Calculated properties

[PET-OMat-S (machine-learned potential)] monoclinic Ag₃PbP₇ (space group P2₁/m): mean atomic volume = 22.0 Å³ per atom
[vdW-DF-C09] wurtzite BeTe (space group P63mc), -0.75% biaxial strain in the (0001) plane: mean atomic volume = 22.1 Å³ per atom
[GFN1-xTB (tight binding)] rhombohedral SnSi₃ (space group R-3m): mean atomic volume = 24.1 Å³ per atom
[PET-OMAD-S (machine-learned potential)] β-copper(I) tetraiodomercurate(II) (space group I-42m): mean atomic volume = 31.9 Å³ per atom; vs lab value: volume = 32.45 Å³/atom (diffraction)
[PET-OMat-S (machine-learned potential)] orthorhombic GeSi₇ (space group Amm2): mean atomic volume = 20.8 Å³ per atom
[DFT (LDA)] δ-yttrium dihydride (space group Fm-3m): mean atomic volume = 11.1 Å³ per atom; vs lab value: volume = 12.02 Å³/atom (diffraction)
[DFT-PBE] B20 cobalt monosilicide, +1.5% isotropic strain within the (111) plane: mean atomic volume = 11.1 Å³ per atom
[DFT-PBEsol] wolframite-type nickel tungstate, uniaxial [001] strain of -0.75%: mean atomic volume = 10.4 Å³ per atom; vs lab value: unstrained NiWO4 (P2/c): volume = 10.65 Å³/atom (diffraction)
[DFT-PBE] monoclinic Si₃Ge₃N₈ (space group Pm): mean atomic volume = 11.6 Å³ per atom
[DFT-PBEsol] orthorhombic SnWO₅ (space group Pmn2₁), uniaxial [001] strain of -3.6%: mean atomic volume = 13.8 Å³ per atom
[DFT-r2SCAN] monoclinic Ru₂Pt (space group C2/m): mean atomic volume = 14.2 Å³ per atom
[DFT-PBE] Ti2V2Si3Pd (space group Pm): mean atomic volume = 14.8 Å³ per atom
[DFT-r2SCAN] cubic AgGaSi (space group F-43m): mean atomic volume = 18.4 Å³ per atom
[DFT-r2SCAN] tetragonal Ba₂ZrSnO₆ (space group P4/mmm): mean atomic volume = 14.5 Å³ per atom
[WC] cadmium telluride (CdTe): mean atomic volume = 33.9 Å³ per atom; vs lab value: volume = 34.01 Å³/atom (diffraction)
[PET-OMAD-S+D3(BJ) (machine-learned potential)] tetragonal Hg₂TeS (space group P-4m2): mean atomic volume = 28.8 Å³ per atom
[PET-OMat-S (machine-learned potential)] beta-sodium disulfide, +1% isotropic strain within the (0001) plane: mean atomic volume = 23.0 Å³ per atom; vs lab value: unstrained NaS (R-3m): volume = 26.23 Å³/atom (diffraction)
[DFT-PBE] α-zirconium: mean atomic volume = 23.4 Å³ per atom; vs lab value: volume = 23.28 Å³/atom (diffraction)
[DFT (LDA)] NbSiC2 (space group P63mc): mean atomic volume = 11.9 Å³ per atom
[DFT-PBEsol] orthorhombic ZrTiSi₂ (space group Cmmm): mean atomic volume = 15.8 Å³ per atom
[DFT (LDA)] MgCaCl2Br2 (space group Cm): mean atomic volume = 25.1 Å³ per atom
[rigid-ion Morse (force field)] monoclinic SnSi₂O₆ (space group C2): mean atomic volume = 14.8 Å³ per atom
[GFN1-xTB (tight binding)] monoclinic In₅AlN₆ (space group Cm), pressure: 7.5 GPa: mean atomic volume = 15.2 Å³ per atom
[PET-OMat-S (machine-learned potential)] orthorhombic CdZnO₂ (space group Pmc2₁), +0.75% isotropic strain within the (010) plane: mean atomic volume = 14.6 Å³ per atom
[MS2] tetragonal lithium indium telluride (LiInTe₂) (space group P-4m2): mean atomic volume = 32.6 Å³ per atom
[RPBE] orthorhombic Mg₂Hg₃Te₅ (space group Imm2): mean atomic volume = 36.5 Å³ per atom
[DFT-PBEsol] D022 tantalum trialuminide (space group I4/mmm), uniaxial [110] strain of -1%: mean atomic volume = 15.5 Å³ per atom; vs lab value: unstrained TaAl3 (I4/mmm): volume = 15.75 Å³/atom (293 K, diffraction)
[WC] Fe2P-type palladium silicide: mean atomic volume = 14.0 Å³ per atom; vs lab value: volume = 13.94 Å³/atom (diffraction)
[rigid-ion Morse (force field)] orthorhombic strontium stannate (SrSnO₃) (space group Cmcm): mean atomic volume = 13.3 Å³ per atom; vs lab value: SrSnO3 (Pnma): volume = 13.13 Å³/atom (diffraction)
[DFT-r2SCAN] rhombohedral PbSnO₂ (space group R3m): mean atomic volume = 18.2 Å³ per atom
[DFT-PBE] rhombohedral SrTi₂HfO₆ (space group R32): mean atomic volume = 11.9 Å³ per atom
[DFT-PBE] monoclinic Ti₃VB₄ (space group Pm): mean atomic volume = 10.2 Å³ per atom